Formula  Symmetry  Case  experimental value  Theory  Remark  Result
ZnInAsSe  Pmn2_1  -  -  r2SCAN+rVV10  -  flatness of the equilibrium crystal shape 1.17
MnRu5Al4  P4/mmm  -  -  r2SCAN meta-GGA  -  net magnetic moment μ 0.00 μB per atom
LuMn6Sn6  P6/mmm  -  -  r2SCAN meta-GGA  -  D_calc 8.17 g cm⁻³; formation energy ΔE_cp relative to the most competing phases 1 meV atom⁻¹; cohesion energy 3.49 eV atom⁻¹; DOS(E_F) 0.51 per eV per atom
SmGa2  P6/mmm  -  volume 21.66 Å³/atom (diffraction)  DFT (PBEsol)  -  mean atomic volume 21.0 Å3/atom
Cu2HgGeTe2S2  Fmm2  neutral Cu vacancy  -  r2SCAN meta-GGA  -  net moment change per monovacancy (ΔM_vac) 0.00 Bohr magnetons
ordered CuIn0.5Al0.5Se2  I-4  -  -  the study of doping limits (r2SCAN, against HSE06's band edges)  -  n-type Fermi-level limit below E_C 0.38 eV; p-type pinning level E_pin − E_VBM -0.13 eV; lesser of the p-type doping limit above E_V and the n-type doping limit below E_C -0.13 eV
Mg3ZnTe4  P-43m  (100) surface  -  the study of adsorption in HSE06 (starting from r2SCAN+rVV10's structures)  -  CO adsorption energy (HSE06) -0.23 eV
ordered Ge0.75Si0.25Te  Pmn2_1  -  -  a search for surface states (r2SCAN+rVV10)  may differ on a face or cut of like energy; a narrow gap among heavy atoms, without spin-orbit coupling  computed extent of unoccupied surface states into the band gap 0.00 eV; computed extent of occupied surface states into the band gap 0.00 eV; computed portion of the bandgap spanned by surface states 0.00 eV
SrGaP  Pnma  neutral Ga vacancy, gallium-rich environment  -  r2SCAN meta-GGA  -  formation energy E_f -0.63 eV
Tl2WO4  P-3m1  -  -  r2SCAN meta-GGA  -  mean atomic volume 20.0 Å3/atom
Ti6Ga2O  P-3m1  (02-21) surface  -  r2SCAN meta-GGA  -  surface formation energy 2.01 J/m2
rhombohedral Sb2Te3  -  -  -  r2SCAN+rVV10  -  net magnetic moment μ 0.00 μB per atom
Ho12Si5S28  P1  -  -  HSE06 hybrid DFT  -  mean atomic volume 20.7 Å3/atom
ErSeBr  Pmmn  -  -  HSE06 hybrid DFT  4f levels left out  computed E_g (direct) 3.12 eV; computed SOC-corrected band gap 3.00 eV
BiO(NO3)  Aem2  -  -  r2SCAN+D4  -  formation energy from the elements -0.75 eV atom⁻¹
Pu2Ni2In (201) surface  P4/mbm  -  -  RPBE  -  energy of oxygen adsorption with the revised Perdew–Burke–Ernzerhof (RPBE) functional -1.638 eV; *OOH adsorption energy ΔE from RPBE 2.40 eV; ΔE_O* − ΔE_OOH* from RPBE -4.04 eV
SrPd5  P6/mmm  -  volume 18.66 Å³/atom (diffraction)  DFT-LDA  -  mean atomic volume 17.5 Å3/atom
Bi2O2(SO3)  Pc  -  -  derived from HSE06, and from the study of self-trapping (r2SCAN+rVV10, with the carrier's self-interaction removed), with any spin-orbit correction  -  computed E_g (incl. any SOC shift) − small electron polaron level depth 0.93 eV
In5P3Te3  P2221  -  -  r2SCAN+rVV10  -  net magnetic moment μ 0.00 μB per atom
Sc2TeO6  P321  -  -  r2SCAN meta-GGA  -  self-trapped hole level depth 1.92 eV; self-trapped hole (STH) binding energy 0.73 eV; STH level depth on oxygen 1.92 eV
AcSb  Fm-3m  -  -  r2SCAN+rVV10  -  E_surf of the energetically most favourable (111) termination 1.353 J/m2
U2Ni21B6 (111) surface  Fm-3m  -  -  RPBE  -  energy of hydrogen adsorption with the revised Perdew–Burke–Ernzerhof (RPBE) functional -0.54 eV; *CH3 adsorption energy ΔE from RPBE 0.60 eV; ΔE_H* − ΔE_CH3* from RPBE -1.13 eV
rhombohedral YOF  R-3m  -  formation enthalpy -1235 kJ/mol (powder, 298 K, oxide melt drop solution calorimetry)  r2SCAN meta-GGA  -  formation energy from the elements -4.21 eV atom⁻¹
TlInS2-III  -  -  -  r2SCAN+rVV10  -  formation energy from the elements -0.55 eV atom⁻¹